Calculated properties

Q: What does PBE0@PBE give for NaNCO in R3m, #160?
A: The calculated energy band gap is 6.71 eV.

Q: What does DFT-LDA give for CsNaS in P4/nmm, #129 (at 1.5 GPa)?
A: The electron band mass is 0.59 m0.

Task: estimate the GGA-PBEsol result for TlInS2 (thallium indium disulfide) in I4/mcm, #140.
Answer: volume per atom 24.8 Å³ per atom
As measured, TlInS2 (P63/mmc) has a volume of 23.43 Å³/atom (diffraction).

Task: estimate the GGA-PBEsol result for SrGaSiH in P3m1, #156.
Answer: compression modulus 56 GPa

Task: estimate the GGA-PBEsol result for CaBe2As2 in P-3m1, #164.
Answer: min. optical phonon freq. at Γ (imag. as negative) 84.45 1/cm, directionally averaged lattice thermal conductivity κ_L at 300 K 28.30 W/mK, κ_L (⊥ c, 300 K) 34.83 W/mK, κ_ph ∥ c at 300 K 15.25 W/mK and mean κ_lat of the monoisotopic crystal at T = 300 K 28.73 W/mK

Task: estimate the PET-OMAD-S (machine-learned potential) result for L12 Pd3Pt.
Answer: aggregate shear-wave velocity V_S 1.867 km s⁻¹ and Debye temperature (elastic) 257.1 K

Q: What does r2SCAN meta-GGA give for TaWSi in P3m1 (on the lattice of TaNbSi)?
A: The in-plane ρλ product is 10.84 10⁻¹⁶ Ω m² and the bulk resistivity × MFP, c direction is 10.55 10⁻¹⁶ Ω m².

Task: estimate the Stillinger-Weber (force field) result for Zn2STe in P3m1, #156 (biaxially strained by +3% in the (0001) plane, cell otherwise fixed).
Answer: strain energy per atom 29.90 meV per atom and average in-plane stress (tensile positive) 5.847 GPa

Q: What does GW (G0W0 from PBE) give for InGaP2 in P3m1 (+2.4% uniaxial strain along [0001])?
A: The calculated min. direct gap is 1.261 eV.
In experiments on unstrained Ga0.5In0.5P (alloy, F-43m), the band gap is 1.98 eV.

Task: estimate the PET-OMAD-S (machine-learned potential) result for B4 magnesium sulphide.
Answer: compression modulus 56 GPa
When MgS (Fm-3m) is measured, the bulk modulus is 78.9 GPa.

Task: estimate the GGA-PBEsol result for RuRhAgTi in F-43m.
Answer: elastic constant C44 84.48 GPa and Hill-averaged Poisson ratio 0.420

Task: estimate the GGA-PBEsol result for defect chalcopyrite CdAl2Se4 in I-4.
Answer: elastic constant C33 52.27 GPa, elastic constant C44 30.09 GPa, Hill-averaged Poisson ratio 0.268, longitudinal sound velocity v_l (polycrystalline) 3.746 km s⁻¹, aggregate shear-wave velocity V_S 2.109 km s⁻¹ and Debye temperature (elastic) 238.0 K